Q: What does PET-OMat-S (machine-learned potential) give for Ca2LaTaSe6 (R-3)?
A: The shear modulus (Hill average) is 25.76 GPa, the Young's modulus (Hill average) is 65.97 GPa, the elastic constant C11 is 79.55 GPa, the elastic constant C12 is 35.13 GPa, the elastic constant C13 is 33.80 GPa and the elastic constant C33 is 86.56 GPa.

Q: What does PET-MAD-S 1.6 (machine-learned potential) give for Ba4Ra2As3I3 (P-1)?
A: The shear modulus (Hill average) is 10.77 GPa, the Young's modulus (Hill average) is 27.88 GPa, the highest zone-centre vibration of the computed cell is 141.6 cm⁻¹, the energy of mixing from Ra2AsI and Ba2AsI in the R-3m structure is -26.50 meV/atom, the Poisson's ratio (Hill average) is 0.295 and the longitudinal speed of sound in a polycrystal is 2.688 km/s.

Q: What does PET-MAD-S 1.6 (machine-learned potential) give for Zr3Ga5 (Pmmm)?
A: The shear modulus (Hill average) is 49.02 GPa, the Young's modulus (Hill average) is 124.6 GPa, the Poisson's ratio (Hill average) is 0.271, the longitudinal speed of sound in a polycrystal is 4.681 km/s, the transverse speed of sound in a polycrystal is 2.625 km/s and the elastic Debye temperature is 330.9 K.

Q: What does HSE06 hybrid DFT give for BaMg2Au (Cmcm)?
A: The shear modulus (Hill average) is 17.03 GPa, the Young's modulus (Hill average) is 42.76 GPa, the Poisson's ratio (Hill average) is 0.256, the longitudinal speed of sound in a polycrystal is 3.061 km/s, the transverse speed of sound in a polycrystal is 1.754 km/s and the elastic Debye temperature is 189.4 K.

Q: What does PET-MAD-S 1.6 (machine-learned potential) give for ordered Ta0.5Nb2.5V2 (Amm2)?
A: The shear modulus (Hill average) is 20.54 GPa, the Young's modulus (Hill average) is 58.72 GPa, the highest zone-centre vibration of the computed cell is 225.7 cm⁻¹, the energy of mixing from Ta3V2 and Nb3V2 in the I4/mmm structure is 1.499 meV/atom, the Poisson's ratio (Hill average) is 0.429 and the longitudinal speed of sound in a polycrystal is 4.394 km/s.

Q: What does PET-OMAD-S (machine-learned potential) give for MgGe2 (R-3m)?
A: The shear modulus (Hill average) is 28.80 GPa, the Young's modulus (Hill average) is 73.54 GPa, the elastic constant C11 is 99.37 GPa, the elastic constant C12 is 30.15 GPa, the elastic constant C13 is 38.62 GPa and the elastic constant C33 is 81.08 GPa.

Q: What does MACE-MPA-0 (machine-learned potential) give for Zr5Li (P4/mmm)?
A: The shear modulus (Hill average) is 22.03 GPa, the Young's modulus (Hill average) is 58.03 GPa, the elastic constant C11 is 113.2 GPa, the elastic constant C12 is 20.16 GPa, the elastic constant C13 is 43.51 GPa and the elastic constant C33 is 54.06 GPa.

Q: What does DFT (PBEsol) give for AgMg2AlSe4 (I-42m)?
A: The shear modulus (Hill average) is 16.18 GPa, the Young's modulus (Hill average) is 44.09 GPa, the elastic constant C11 is 67.85 GPa, the elastic constant C12 is 47.95 GPa and the elastic constant C13 is 46.69 GPa.

Q: What does PET-MAD-S 1.6+D3(BJ) (machine-learned potential) give for YAgS2 (P3m1)?
A: The shear modulus (Hill average) is 17.04 GPa, the Young's modulus (Hill average) is 47.06 GPa, the elastic constant C11 is 111.3 GPa, the elastic constant C12 is 44.61 GPa, the elastic constant C13 is 45.64 GPa and the elastic constant C33 is 99.32 GPa.

Task: estimate the PET-OMAD-S (machine-learned potential) result for rock salt HfC.
Answer: shear modulus (Hill average) 160.0 GPa, Young's modulus (Hill average) 388.8 GPa, elastic constant C11 513.5 GPa, elastic constant C12 84.03 GPa, elastic constant C44 131.2 GPa and Poisson's ratio (Hill average) 0.215
As measured, it has a shear modulus of 193 GPa (300 K), a Young's modulus of 420 GPa (rocksalt, 298 K), a C11 of 500 GPa, a C12 of 114 GPa (B1 NaCl, 298 K), a C44 of 180 GPa (B1 NaCl, 298 K) and a Poisson's ratio of 0.17 (298 K).

Q: What does PET-MAD-S 1.6 (machine-learned potential) give for Ir4Bi4Se3S (R3)?
A: The shear modulus (Hill average) is 74.70 GPa, the Young's modulus (Hill average) is 187.0 GPa, the highest zone-centre vibration of the computed cell is 283.3 cm⁻¹, the energy of mixing from IrBiSe and IrBiS in the P213 structure is 7.404 meV/atom, the Poisson's ratio (Hill average) is 0.252 and the longitudinal speed of sound in a polycrystal is 4.266 km/s.

Task: estimate the rigid-ion Morse (force field) result for Mg2GeO4 (Cmc21).
Answer: shear modulus (Hill average) 55.70 GPa, Young's modulus (Hill average) 151.0 GPa, Poisson's ratio (Hill average) 0.356, longitudinal speed of sound in a polycrystal 7.380 km/s, transverse speed of sound in a polycrystal 3.494 km/s and elastic Debye temperature 550.1 K
Experiment gives Mg2GeO4 (Pnma) a transverse speed of sound of 4.22 km/s (polycrystal, 98.3% dense, 293 K, ultrasonic). Experiment gives Mg2GeO4 (olivine structure, Pnma) a longitudinal speed of sound of 7.31 km/s (polycrystal, bulk density 4.038 g/cm3). Experiment gives Mg2GeO4 (spinel, Fd-3m) a shear modulus of 110 GPa (single crystal, 298 K).

Q: What does PET-MAD-S 1.6 (machine-learned potential) give for Ca8AgPd3 (P422)?
A: The shear modulus (Hill average) is 15.15 GPa, the Young's modulus (Hill average) is 39.75 GPa, the elastic constant C11 is 65.35 GPa, the elastic constant C12 is 25.27 GPa, the elastic constant C13 is 24.13 GPa and the elastic constant C33 is 44.47 GPa.

Task: estimate the HSE06 hybrid DFT result for La6MnZnN2 (I4/mmm) (remark: doubtful).
Answer: shear modulus (Hill average) 29.39 GPa, Young's modulus (Hill average) 73.40 GPa, highest zone-centre vibration of the computed cell 357.7 cm⁻¹, Poisson's ratio (Hill average) 0.249, longitudinal speed of sound in a polycrystal 3.712 km/s and transverse speed of sound in a polycrystal 2.146 km/s

Task: estimate the DFT (PBEsol) result for Ga9NAs8 (P31m).
Answer: shear modulus (Hill average) 43.41 GPa, Young's modulus (Hill average) 109.1 GPa, elastic constant C11 139.7 GPa, elastic constant C12 46.22 GPa, elastic constant C13 37.53 GPa and elastic constant C33 151.7 GPa

Q: What does SevenNet-l3i5 (machine-learned potential) give for V2WTa2 (R-3m)?
A: The shear modulus (Hill average) is 43.54 GPa, the Young's modulus (Hill average) is 122.7 GPa, the elastic constant C11 is 278.8 GPa, the elastic constant C12 is 189.5 GPa, the elastic constant C13 is 199.3 GPa and the elastic constant C33 is 286.3 GPa.

Q: What does MACE-MPA-0 (machine-learned potential) give for ordered Mg0.75Zn0.25Se (R-3m)?
A: The shear modulus (Hill average) is 35.65 GPa, the Young's modulus (Hill average) is 90.14 GPa, the elastic constant C11 is 114.3 GPa, the elastic constant C12 is 41.38 GPa, the elastic constant C13 is 35.85 GPa and the elastic constant C33 is 118.9 GPa.

Q: What does MACE-MPA-0 (machine-learned potential) give for HgPb2ICl3 (Cm) (remark: doubtful: it relaxed to a cell whose proportions differ from the given one's by over 8%)?
A: The shear modulus (Hill average) is 2.68 GPa, the Young's modulus (Hill average) is 7.04 GPa, the highest zone-centre vibration of the computed cell is 178.3 cm⁻¹, the energy of mixing from HgPb2Cl4 and HgPb2I4 in the C2/m structure is 5.228 meV/atom, the Poisson's ratio (Hill average) is 0.311 and the longitudinal speed of sound in a polycrystal is 1.447 km/s.

Task: estimate the PET-OMAD-S (machine-learned potential) result for CdInAsS (R3m).
Answer: shear modulus (Hill average) 21.05 GPa, Young's modulus (Hill average) 56.10 GPa, elastic constant C11 91.29 GPa, elastic constant C12 41.05 GPa, elastic constant C13 35.56 GPa and elastic constant C33 94.82 GPa

Q: What does MACE-MPA-0 (machine-learned potential) give for Rh2Ni2Mg3In (Fmmm)?
A: The shear modulus (Hill average) is 49.80 GPa, the Young's modulus (Hill average) is 129.8 GPa, the highest zone-centre vibration of the computed cell is 301.0 cm⁻¹, the energy of mixing from RhNiMg2 and RhNiIn2 in the P4/mmm structure is -50.26 meV/atom, the Poisson's ratio (Hill average) is 0.303 and the longitudinal speed of sound in a polycrystal is 5.016 km/s.

Task: estimate the SevenNet-l3i5 (machine-learned potential) result for CsCaCO3F (P-6m2).
Answer: shear modulus (Hill average) 19.50 GPa, Young's modulus (Hill average) 51.74 GPa, elastic constant C11 76.42 GPa, elastic constant C12 35.39 GPa, elastic constant C13 36.41 GPa and elastic constant C33 78.60 GPa

Q: What does DFT (PBEsol) give for Ga5Al2As4Sb3 (R3m)?
A: The shear modulus (Hill average) is 34.14 GPa, the Young's modulus (Hill average) is 86.13 GPa, the elastic constant C11 is 109.5 GPa, the elastic constant C12 is 38.35 GPa, the elastic constant C13 is 30.93 GPa and the elastic constant C33 is 122.2 GPa.

Task: estimate the SevenNet-l3i5 (machine-learned potential) result for Mo2NbSi2 (P4/mbm).
Answer: shear modulus (Hill average) 71.19 GPa, Young's modulus (Hill average) 192.2 GPa, elastic constant C11 294.3 GPa, elastic constant C12 173.0 GPa, elastic constant C13 180.2 GPa and elastic constant C33 267.3 GPa

Q: What does SevenNet-0 (machine-learned potential) give for BaPt2Zn2 (I4/mmm)?
A: The shear modulus (Hill average) is 20.03 GPa, the Young's modulus (Hill average) is 55.63 GPa, the elastic constant C11 is 104.0 GPa, the elastic constant C12 is 59.88 GPa, the elastic constant C13 is 80.50 GPa and the elastic constant C33 is 113.2 GPa.